| crystal | symmetry | case | theory | remark | result | observed |
|---|---|---|---|---|---|---|
| In3GaSe3S | - | free-standing 2D crystal, in-plane strain: -1.5%, biaxial | MS2 | doubtful | harmonic average of the effective mass of holes over crystal directions 4.012 m_0 | - |
| CrF2 | P21/c | (100) in-plane biaxial strain of -1.2% | PBEsol+U | - | maximum spin magnetic moment on a single atom 3.102 Bohr magnetons | unstrained CrF2 (distorted rutile, P21/c): ordered moment = 3.96 μB (for Cr) |
| HfTiSi4 | Amm2 | (001) in-plane biaxial strain of -1.5% | WC | - | DOS within ~0.2 eV of EF 0.231 states/eV per atom | - |
| Nb2CN | P4/mmm | uniaxially strained by +3% along [100] | PBE | - | DOS within ~0.2 eV of EF 0.463 states/eV per atom; Fermi velocity averaged over the Fermi surface 7.539 10⁵ m/s; total energy per atom referenced to zero strain 12.39 meV per atom; uniaxial tensile stress (negative in compression) 11.47 GPa | - |
| FeMn3Zn4 | P4/mmm | +2% biaxial strain in the (001) plane | PBE+rVV10L | - | net magnetic moment μ 1.34 μB/atom | - |
| Nb | Fm-3m | - | GFN1-xTB (tight binding) | - | average volume per atom 19.2 A^3/atom | Nb (Im-3m): volume = 17.98 Å³/atom (diffraction) |
| SiC7 | P-43m | - | PBEsol | - | calculated minimum direct band gap 2.725 eV | - |
| InAlO3 | P63/mmc | (10-10) in-plane biaxial strain of +1% | PBE | - | unit-cell parameter c 12.14 Å; density 5.550 g/cm³; average nearest-neighbor distance ⟨dNN⟩ 1.961 Å; smallest first-neighbour distance of aluminum 1.890 Å; d_max from Al to its first coordination shell 1.917 Å; out-of-plane strain ε⊥ for the (10-10) orientation -0.926 % | - |
| CdHgZnS3 | P3m1 | - | Stillinger-Weber (force field) | - | average volume per atom 23.1 A^3/atom | - |
| HfZrS4 | P-3m1 | uniaxially strained by -4.5% along [1-100] | PBEsol | - | calculated minimum direct band gap 1.145 eV | - |
| FeCo3PtNi3 | Pmm2 | uniaxially strained by -1.2% along [010] | MACE-MPA-0 (machine-learned potential) | - | total energy per atom referenced to zero strain 1.727 meV per atom; uniaxial tensile stress (negative in compression) -3.895 GPa | - |
| CdZrO2Br2 | P4mm | in the PbZrO2Br2 lattice | PBE+D3(BJ) | doubtful | harmonic average of the effective mass of holes over crystal directions 1.685 m_0 | - |